Ba2ZrSnO6 (space group P4/mmm) by DFT (PBEsol) => volume 14 Å³ per atom
Na2Mg2CTe (space group Pmm2) by PET-OMAD-S (machine-learned potential) => volume 24 Å³ per atom
In5AlP6 (space group P-4m2), uniaxial strain ε = +1.2% along [001] by DFT (PBE) => volume 25 Å³ per atom
Hg2NaAlAs2 (space group Ibam) by MACE-MPA-0 (machine-learned potential) => volume 26 Å³ per atom
BaPbSn2O6 (space group Pmm2), at 16 GPa by TPSS => volume 13 Å³ per atom
α-Zr (space group P63/mmc) by DFT-LDA => volume 22 Å³ per atom [experimental value: volume = 23.28 Å³/atom (diffraction)]
AlB2-type HfB2, at 12 GPa by MS2 => volume 9 Å³ per atom [experimental value: HfB2 (P6/mmm) at ambient pressure: volume = 9.90 Å³/atom (diffraction)]
CrGe2S3 (space group Immm), -2.4% uniaxial strain along [001] by SevenNet-l3i5 (machine-learned potential) (remark: doubtful: it relaxed to a cell whose proportions differ from the given one's by over 8%) => volume 18 Å³ per atom
WMoO6 (space group P21/m), under biaxial strain of +0.75% in the (001) plane by rev-vdW-DF2 => volume 13 Å³ per atom
BaSrRu2O6 (space group P4/mmm) by DFT (PBE) => volume 13 Å³ per atom
HfZr2TiO8 (space group Pmm2) by DFT (PBEsol) => volume 11 Å³ per atom
hexagonal ZnSe by r2SCAN+D3(BJ) => volume 22 Å³ per atom [experimental value: volume = 22.39 Å³/atom (diffraction)]